DFT results

| compound | space group | system | method | remark | result | measured |
|---|---|---|---|---|---|---|
| Pb5Se2Te3 | #12 | +1% (001) biaxial strain | MACE-MPA-0 (machine-learned potential) | - | volume 33.8 Å³ per atom | - |
| FeB-type titanium monosilicide | - | [010] axis strained uniaxially by +3% | MACE-MPA-0 (machine-learned potential) | without LO-TO splitting | highest zone-center phonon 384 cm⁻¹ | - |
| YSc2GaN4 | #139 | - | DFT (PBE) | - | volume 12.1 Å³ per atom | - |
| tungstenite (tungsten disulfide) | #194 | - | DFT (PBE) | - | computed band gap 0.99 eV | band gap 1.35 eV (2H) |
| GaVC2 | #160 | - | DFT (PBE) | without LO-TO splitting | highest zone-center phonon 778 cm⁻¹ | - |
| HgMg2SeTe2 | #156 | +1.2% (0001) biaxial strain | PBE+D3(BJ) | without LO-TO splitting | highest zone-center phonon 299 cm⁻¹ | - |
| Mo (molybdenum) | - | - | LDA+SOC | - | density of states within about 0.2 eV of the Fermi level 0.642 states/eV per atom; mean Fermi velocity 7.682 10⁵ m/s; Drude plasma energy (mean over directions) 8.424 eV; resistivity times mean free path, ρλ (mean over directions) 6.176 10⁻¹⁶ Ω m² | plasma energy 7.5 eV; Mo (Im-3m): product of resistivity and mean free path 6.2 10⁻¹⁶ Ω m² (film, 295 K, by Fuchs' model, Fuchs-Sondheimer fit of resistivity against thickness) |
| TiSn2S6 | - | sheet, +0.75% biaxial strain in its plane | DFT-LDA | - | ionization energy 6.53 eV | - |
| TlGaSSe | - | atomically thin sheet | r2SCAN+D3(BJ) | doubtful | electron affinity 5.06 eV | - |
| InP (indium phosphide) | - | - | B3LYP | - | computed band gap 1.47 eV | band gap 1.34 eV (298 K) |
| alpha-rhodium(III) oxide | - | - | HSE06@PBE | - | computed smallest direct gap 2.223 eV | Rh2O3 (III, Pbca): band gap 1.2 eV |
| MoTe2 (molybdenum ditelluride) | - | atomically thin sheet, uniaxially strained in-plane by -1.6%, normal to a shortest lattice vector | DFT (PBEsol) | - | hole mass (harmonic mean over directions) 0.717 m_e; energy relative to the unstrained cell 2.641 meV/atom; uniaxial stress, positive in tension -1.471 N/m | - |